crystal  symmetry  theory  result  measured
orthorhombic Fe3Sb2O4Br4  Cmce  r2SCAN+U+rVV10  cell volume per atom 21.7 Å^3/atom  volume = 21.85 Å³/atom (293 K, diffraction)
triclinic VAuSe3  P-1  r2SCAN+rVV10  E_f -0.45 eV per atom  -
BiRuO5  P-1  r2SCAN+rVV10  net magnetic moment μ 0.03 μ_B/atom  -
orthorhombic MnLiP(010) slab  Pbam  r2SCAN  surface energy σ 0.78 J m-2  -
orthorhombic AlScO3(132) slab  Cmcm  r2SCAN  surface energy σ 1.39 J m-2  -
monoclinic Cu2Ca2Te3  C2/m  PET-MAD, harmonic, on a structure that the potential relaxed and DFT didn't  MLIP-predicted lowest ω_opt(Γ) (< 0 if imaginary) -35 cm⁻¹; ML-potential frequency of the top Gamma-point phonon excluding the LO shift 244 cm⁻¹; lowest vibrational wavenumber among modes that double the unit cell (machine-learned force field, negative when imaginary) -35 cm⁻¹; MLIP minimum phonon frequency ω_min (negative if imaginary, otherwise 0) -35 cm⁻¹; highest phonon wavenumber calculated with a machine-learning force field 245 cm⁻¹  -
tetragonal Fe4MgLuSi4  P4/mmm  r2SCAN  net magnetic moment μ 0.90 μ_B/atom  -
triclinic BaCsSi2NH6F22  P1  r2SCAN  calculated electronic band gap 4.71 eV  -